Calculated properties

Within PBEsol, AuCu (space group Pmmn) is found to have a S-wave velocity of the polycrystalline material of 1.426 km s⁻¹ and a Debye temperature from elastic constants of 198.2 K.
Within PBEsol, tetragonal Ni2Ga (space group I4/mcm) (8 GPa) is found to have a V/N of 11.5 A^3/atom.
Within mBEEF, tetragonal FeIr2Rh (space group I-4m2) (6 GPa) is found to have a theoretical band gap of 0.00 eV.
Within PBEsol, HfZrW2V4Ge4 (space group I4mm) is found to have a V/N of 15.1 A^3/atom.
AlB2-type HfB2 (space group P6/mmm) was studied in rMS-RPBEl, where its formation enthalpy equals -1.04 eV/atom. As measured, it has a formation enthalpy of -336.1 kJ/mol.
cubic Ru4Zr3Ge (space group Im-3m) was studied in rev-vdW-DF2, where its V/N equals 16.3 A^3/atom.
monoclinic Cd2Pb2BiAs3 (space group C2) was studied in r²SCAN, where its formation enthalpy equals -0.02 eV/atom.
Within r²SCAN, hexagonal AgF3 (space group P6322) (same cell size and shape as CuF3) is found to have a lowest Γ-point phonon frequency excluding acoustic modes (imaginary reported as negative) of 72.75 cm⁻¹.